Q: What does r²SCAN0+SOC give for Ca2MgNAs [P4/mmm]?
A: The volume is 19.0 Å³/atom.

Q: What does PBEsol give for BaSr3Co2Pd2N2 [Fmmm]?
A: The volume is 20.2 Å³/atom.

Q: What does DD-r²SCANH+SOC give for scandium sesquiselenide (Sc2Se3) [R-3]?
A: The calculated smallest direct gap is 2.060 eV.
Experiment gives Sc2Se3 (Fddd) a band gap of 2.13 eV.

Task: estimate the r2SCAN result for In5N2P2As [R3m] ((0001) plane strained biaxially by +2.4%).
Answer: lattice constant a 4.027 Å, lattice constant c 48.36 Å, density 5.419 g/cm³, mean distance to the nearest neighbour 2.357 Å, shortest distance from P to its first shell of neighbours 2.508 Å and longest distance from P to its first shell of neighbours 2.549 Å

Task: estimate the PBEsol result for Ba2LaSbO6 [C2/m].
Answer: lowest optical phonon at the zone centre (negative if imaginary) 50.82 cm⁻¹, mean electronic relative permittivity 4.411 and long-wavelength refractive index (mean over directions) 2.100

Task: estimate the PBEsol result for CsAgF5 [C2/m] (remark: without LO-TO splitting).
Answer: top optical phonon 595 cm-1

Task: estimate the HSE06 result for InGa3AlSb5 [R3m] ((0001) plane strained biaxially by +2%).
Answer: calculated smallest direct gap 0.285 eV

Task: estimate the r2SCAN result for ordered Ag2Te0.5Se0.5 [P4mm].
Answer: hole mass (harmonic mean over directions) 0.382 m_e

Q: What does AM05 give for Mg2Co3Ga [R-3m] ((0001) plane strained biaxially by -1%)?
A: The calculated band gap is 0.00 eV.

Q: What does r2SCAN give for Na2ZnSnSTe3 [Cm]?
A: The calculated band gap is 0.38 eV.

Task: estimate the HSE06 result for Ga4PAs3 [R3m].
Answer: calculated band gap 1.59 eV
In experiments on Ga4PAs3 (alloy, F-43m), the band gap is 1.72 eV (film, photoluminescence).

Task: estimate the HSE06 result for FePb [P6/mmm].
Answer: energy of formation 0.22 eV/atom

Q: What does HISS give for Co4Ni2Al5In [I4/mmm]?
A: The calculated band gap is 0.00 eV.

Task: estimate the RPA@r²SCAN result for MoAlN2 [P3m1].
Answer: energy of formation -0.62 eV/atom

Q: What does SevenNet-l3i5 (machine-learned potential) give for AgAcPb2Se4 [I4/mmm] (remark: without LO-TO splitting)?
A: The top optical phonon is 136 cm-1.

Q: What does PBEsol give for GaAl5Sb6 [C222]?
A: The transverse speed of sound in a polycrystal is 2.564 km/s and the elastic Debye temperature is 275.8 K.